Calculated properties

SrMg3 [P63/mmc], +0.75% biaxial strain in the (0001) plane | MACE-MPA-0 (machine-learned potential) | energy relative to the unstrained cell 0.345 meV/atom | mean in-plane stress, positive in tension 0.243 GPa
rosiaite-type SrSb<sub>2</sub>O<sub>6</sub> | PBE | density 5.231 g/cm³ | mean distance to the nearest neighbour 2.084 Å | lattice constant a 5.353 Å | lattice constant c 5.464 Å | mean distance from the Sr site to its 6 nearest neighbours 2.580 Å [lab value: a = 5.272, c = 5.366 Å (294 K, diffraction)]
B<sub>2</sub>NP [P3m1, no. 156] | PBE | hole mass (harmonic mean over directions) 0.326 m_e | shear modulus (Hill average) 185.4 GPa | Young's modulus (Hill average) 431.6 GPa | elastic constant C11 444.1 GPa | elastic constant C12 94.12 GPa
Pt<sub>2</sub>Pd<sub>2</sub>GeSi<sub>3</sub> [Pm, no. 6], at 15 GPa | optB88-vdW | density of states within about 0.2 eV of the Fermi level 0.235 states/eV per atom
S [P3221], +0.75% biaxial strain in the (0001) plane | r²SCAN+D3(BJ) | strain normal to the (0001) plane -0.069 %
Ba2SnTiO6 [P4/mmm] | revPBE | mean electron mass 0.29 electron masses
ZnTe, (110) plane strained biaxially by +0.5% | WC | energy relative to the unstrained cell 0.425 meV/atom | mean in-plane stress, positive in tension 0.474 GPa
ScNO4 [I41/amd] | MACE-MPA-0 (machine-learned potential) | volume 10.0 Å³ per atom